BeCN2 (I-42d) | HSE | calculated band gap 5.81 eV
RbAgF4 (I4/mcm) | PBE0 | calculated band gap 5.00 eV
RbCd4As3 (R-3m) | r²SCAN | calculated band gap 0.00 eV
hexagonal GdCuAl (P-62m) | r²SCAN | calculated band gap 0.00 eV
tetragonal Sr₂MnMoO₆ (I4/mmm) | r²SCAN | calculated band gap 0.00 eV
tetragonal FePd₂Cu (I4/mmm) | r²SCAN | calculated band gap 0.00 eV
defect chalcopyrite cadmium aluminum sulfide (I-4) | HSE | calculated band gap 3.88 eV [experiment: band gap 4.2 eV (tetragonal, approximate)]
Cd2TeSe (R3m) | DD-r2SCANH with spin-orbit coupling | calculated band gap 1.08 eV
orthorhombic barium monoferrite (BaFe₂O₄) (Cmc2₁) | r²SCAN | calculated band gap 2.70 eV
PtSnS (Pca21) | GGA-PBE | calculated band gap 0.44 eV
LiV3O2N2 (P63/mmc) | HSE | calculated band gap 0.00 eV
monoclinic lithium ruthenate (Li₂RuO₃) (C2/m) | r²SCAN | calculated band gap 0.00 eV [experiment: Li2RuO3 (monoclinic dimerized honeycomb (valence bond crystal), P21/m): band gap 0.11 eV (single crystal, 300 K, infrared reflectance with Tauc-Lorentz fit)]